Experimentally, unstrained InSb (zincblende, F-43m) has a highest zone-centre phonon of 179.6 cm⁻¹ (300 K, polarized micro-Raman). PET-MAD-S 1.6 (machine-learned potential) gives wurtzite InSb (space group P63mc) (-1% biaxial strain in the (10-10) plane) (remark: without LO-TO splitting) a highest Γ-point phonon frequency of 178 1/cm.

r2SCAN meta-GGA predicts that ScTaO4 (space group P-4m2) (remark: without LO-TO splitting) has a highest Γ-point phonon frequency of 692 1/cm.